α-MnAs: theory against experiment

C11
- calculated, r2SCAN: 126 GPa
- experiment: 49.8 GPa (single crystal, inverted from compliances measured by Dörfler and Bärner)